First-principles data

When Nb5Pt3 [Cmmm] is calculated with r2SCAN+SOC, the energy of formation is -0.5 eV/atom.
We ran evGW@r2SCAN on BaMg2As2O8 [R-3] and found that its computed band gap is 7.6 eV.
Measurements on unstrained CdS (P63mc) find a volume of 25.12 Å³/atom (diffraction). We ran r2SCAN on wurtzite CdS [P63mc] (+3% uniaxial strain along [0001]) and found that its volume is 26 Å³/atom.
We ran HSE06+D3(BJ) on Sn3TeSe8 [R-3m] and found that its lowest optical phonon at the zone centre (negative if imaginary) is 53.12 cm⁻¹.
When ordered Sn0.5Ge0.5 [P63mc] is calculated with r2SCAN+SOC, the density of states within about 0.2 eV of the Fermi level is 0.017 states/eV per atom.
We ran SCAN+rVV10 on Fe5Ni [P4/mmm] (+3% uniaxial strain along [001]) (remark: not the ground state) and found that its net moment is 2.4 μB/atom.
When LaHf2Zn [P4/mmm] is calculated with r2SCAN, the energy of formation is 0.1 eV/atom.
When Y2Zr2PbSb [Imma] is calculated with r2SCAN, the density of states within about 0.4 eV of the Fermi level is 0.734 states/eV per atom and the highest zone-centre vibration of the computed cell is 222.2 cm⁻¹.
We ran MACE-MPA-0 (machine-learned potential) on CaAgMgSi2 [I-4m2] and found that its elastic constant C44 is 36.53 GPa, its Poisson's ratio (Hill average) is 0.261, its longitudinal speed of sound in a polycrystal is 5.437 km/s, its transverse speed of sound in a polycrystal is 3.091 km/s and its elastic Debye temperature is 376.6 K.
When CuGaC4N4 [P-43m] (+1.5% axial strain in the [111] direction) is calculated with r2SCAN, the lowest optical phonon at the zone centre (negative if imaginary) is 62.03 cm⁻¹, the mean electronic relative permittivity is 2.783, the long-wavelength refractive index (mean over directions) is 1.668 and the birefringence (extraordinary less ordinary index) is 0.016.
When In2Al3As5 [Imm2] is calculated with HSE06, the computed band gap is 1.7 eV.
We ran r2SCAN on In2AlNAs2 [I-4m2] and found that its lowest optical phonon at the zone centre (negative if imaginary) is 70.75 cm⁻¹.
When TaMnIrAl [F-43m] is calculated with LAK, the mean electron mass is 0.29 m_e.
We ran LDA on NiCd [Pnma] and found that its density of states within about 0.2 eV of the Fermi level is 0.627 states/eV per atom.
We ran r2SCAN+D3(BJ) on FrAgCu2Se2 [C2/m] (biaxial ε_∥ = +1%, (010) plane) and found that its computed smallest direct gap is 1.786 eV.
We ran PBEsol+SOC on VMnIrNi [Pmmm] (+2% axial strain in the [100] direction) (remark: doubtful) and found that its net moment is 0.5 μB/atom.
In the lab, unstrained NiTiO3 (R-3) shows a highest zone-centre phonon of 705 cm⁻¹ (powder, Raman spectroscopy). When ilmenite-type nickel titanium trioxide (+4.5% axial strain in the [1-100] direction) is calculated with PBEsol (remark: not the ground state; without LO-TO splitting), the top optical phonon is 649 cm-1.
When Al7P2As3Sb2 [R3m] (biaxial ε_∥ = -3%, (10-10) plane) is calculated with HSE06, the computed band gap is 0.5 eV.
We ran HSE06 on Ca2PdAu [Fm-3m] (biaxial ε_∥ = +1%, (110) plane) and found that its volume is 24 Å³/atom.
When CdAlPSe [R3m] is calculated with GAM, the hole mass (harmonic mean over directions) is 0.348 m_e, the shear modulus (Hill average) is 30.27 GPa, the Young's modulus (Hill average) is 77.18 GPa, the elastic constant C11 is 100.4 GPa and the elastic constant C12 is 33.94 GPa.
We ran rev-vdW-DF2 on HfSnS2Se2 [P-3m1] ((0001)-plane biaxial strain: -1.5%, cell clamped out of plane) and found that its energy relative to the unstrained cell is 5.171 meV/atom and its mean in-plane stress, positive in tension is -2.171 GPa.
We ran HSE06 on MgTi2Rh3 [P4/mmm] and found that its computed band gap is 0.0 eV.
When Ti2HfZn [I4/mmm] (fixed Ti2NbZn cell) is calculated with PBEsol, the density of states within about 0.2 eV of the Fermi level is 0.757 states/eV per atom, the mean Fermi velocity is 2.405 10⁵ m/s, the Drude plasma energy (mean over directions) is 2.787 eV, the Drude plasma energy (in the basal plane) is 2.803 eV, the Drude plasma energy (along c) is 2.755 eV and the resistivity times mean free path, ρλ (mean over directions) is 21.62 10⁻¹⁶ Ω m².
We ran PBEsol on WMoRu4Rh2 [Amm2] (fixed WMoRu4Ag2 cell) and found that its electron-phonon coupling constant λ is 0.378 and its electrons' mean free path at 300 K is 7.431 nm.